First-principles data

crystal & symmetry & theory & r2SCANh band gap [eV] & difference between the direct and fundamental band gaps (r2SCANh) [eV] & measured \\
\hline
KGdS2 & R-3m & r²SCANh & 3.32 & 0.00 & KGdS2 (R-3m): band gap 3.76 eV (doped, band edge in photoluminescence excitation) \\
MgMn$_{2}$SnO$_{6}$ & R3, No. 146 & r²SCANh & 1.32 & 0.11 & - \\
FeV2O6 & C2/c & r²SCANh & 1.22 & 0.08 & - \\
Fe$_{2}$O(PO$_{4}$) & C2/c, No. 15 & r²SCANh & 0.35 & 0.18 & - \\